LiAlSe2 (space group P-3m1), on the lattice of LiAlS2; B1WC; calculated VBM–CBM gap 2.6 eV [experiment: unstrained LiAlSe2 (Pna21): band gap = 3.6 eV (powder, optical band gap)]
Ti3NbPdPt (space group No. 139); r²SCAN; cell volume per atom 16 Å³/atom
Pb6SnTe7 (space group No. 166); DFT-LDA (remark: doubtful); harmonic mean of the directional hole effective masses 0.094 m_0
HfVS2Te2 (space group No. 187), at the lattice parameters of HfMoS2Te2; PBEsol+DMFT; largest persistent d-electron local moment in the paramagnet 0.760 μB; maximum equal-time d-shell moment 1.991 μB; m*/m_band 1.655
TaMo2 (space group No. 129); DFT-LDA; average DOS within approximately ±0.2 eV of the Fermi level 0.456 states/eV per atom
Ti2VAlC2 (space group No. 156), at the lattice parameters of Ti2NbAlC2; GGA-PBEsol (remark: doubtful); ρph(300 K) in the ab plane 31.18 μΩ cm; c-axis electron-phonon resistivity at room temperature 154.0 μΩ cm; λep 0.259; electron mean free path at room temperature 9.175 nm
Mg3PtPd2 (space group P4/mmm); r²SCAN; length of lattice vector a 3.019 angstrom; lattice parameter c 10.26 angstrom; D_calc 8.538 g/cm3; mean NN distance 2.728 angstrom; mean interatomic distance between platinum and its 12 nearest neighbouring atoms 2.823 angstrom
VMoSi2C4 (space group P3m1), on the lattice of WMoSi2C4; GGA-PBEsol; ρph(300 K) in the ab plane 163.1 μΩ cm; c-axis electron-phonon resistivity at room temperature 148.3 μΩ cm; λep 0.922; electron mean free path at room temperature 1.563 nm
HfRu2Si (space group No. 225); LAK; calculated smallest valence-to-conduction band gap at the same k-point 0.536 eV
ordered BaHf0.5Zr0.5O3 (space group No. 225), at 5 gigapascals; HSE; calculated smallest valence-to-conduction band gap at the same k-point 4.984 eV
MnCo (space group Pmma), +1% biaxial strain in the (001) plane; HSE (remark: without LO-TO splitting); maximum zone-center phonon frequency (no LO-TO splitting) 308 cm-1
AlN (space group F-43m); vdW-DF2; calculated smallest valence-to-conduction band gap at the same k-point 4.096 eV [experiment: AlN (F-43m): smallest direct gap = 5.93 eV (film, spectroscopic ellipsometry)]
Pb5CdS6 (space group No. 12); DFT-LDA (remark: doubtful: it includes the strain energy of another functional's geometry); formation energy from the elements -0.6 eV/atom
rubidium hexafluoroantimonate (RbSbF6) (space group No. 225); r²SCAN; cell volume per atom 26 Å³/atom
Nb2W5 (space group R-3m); GGA-PBEsol; cell volume per atom 16 Å³/atom
trititanium aluminide (Ti3Al) (space group No. 139), at the lattice parameters of Ti3In; GGA-PBEsol; average DOS within approximately ±0.2 eV of the Fermi level 1.109 states/eV per atom; mean Fermi velocity ⟨vF⟩ 2.020 10⁵ m/s; directionally averaged bare plasma frequency 3.112 eV; ħω_p,ab 3.523 eV; bulk resistivity × MFP, directional mean 13.44 10⁻¹⁶ Ω m²; basal-plane resistivity scaling figure of merit (ρ0λ) 10.64 10⁻¹⁶ Ω m²